Simulation summary

HSE03 run on BaPbHf2O6 in P4/mmm finished: theoretical Eg (direct) = 4.627 eV
GLLB-SC run on 4H-GeC in P63mc finished: theoretical Eg (direct) = 4.193 eV
DFT-LDA run on 18R-ZnS finished: theoretical Eg (direct) = 2.416 eV; vs experiment: ZnS (β, F-43m): band gap = 3.6 eV (0 K)
PBE0 run on Pb2TiSnO6 in I4mm, at 6 GPa finished: theoretical Eg (direct) = 4.509 eV
DFT (PBEsol) run on β-quartz GeO2 in P6222 finished: theoretical Eg (direct) = 3.017 eV; vs experiment: GeO2 (rutile, P42/mnm): optical gap = 5.35 eV (direct-allowed transition)
DFT (PBE) run on W3MoO12 in I4mm, +1% biaxial strain in the (001) plane finished: theoretical Eg (direct) = 0.312 eV
DFT (PBE) run on zincblende AlP in F-43m, +2% biaxial strain in (001), no Poisson relaxation finished: theoretical Eg (direct) = 2.861 eV; vs experiment: unstrained AlP (F-43m): smallest direct gap = 3.62 eV (experimental value from Madelung's handbook)
GW (G0W0 from PBE) run on scheelite-type NaO4I in I41/a finished: theoretical Eg (direct) = 4.365 eV
HSE06@PBE run on Hf5S6Se4 in P-3m1, P-3m1 order with 20% unlike pairs finished: theoretical Eg (direct) = 1.911 eV
GW (G0W0 from PBE) run on GaP in R-3m, at 8 GPa finished: theoretical Eg (direct) = 1.896 eV; vs experiment: GaP (F-43m) at ambient pressure: smallest direct gap = 2.77 eV (E0 transition)
GW (G0W0 from PBE) run on YNbO4 in P21, -1% (001) biaxial strain finished: theoretical Eg (direct) = 4.326 eV; vs experiment: unstrained YNbO4 (C2/c): band gap = 4.1 eV (powder, absorption edge and luminescence excitation)
HSE06@PBE run on KLaTe2 in R-3m finished: theoretical Eg (direct) = 2.909 eV
GFN1-xTB (tight binding) run on ordered Sn0.2Si0.8C in P3m1, -0.8% (0001) biaxial strain finished: theoretical Eg (direct) = 2.698 eV
revTPSS run on TiO2 (anatase) finished: theoretical Eg (direct) = 2.459 eV; vs experiment: smallest direct gap = 3.5 eV (anatase)
DFT (PBEsol) run on ordered KSn0.5Ge0.5Br3 in Pm finished: theoretical Eg (direct) = 2.274 eV
PBEsol+D3(BJ) run on AlB3N3P in Pmm2 finished: theoretical Eg (direct) = 1.399 eV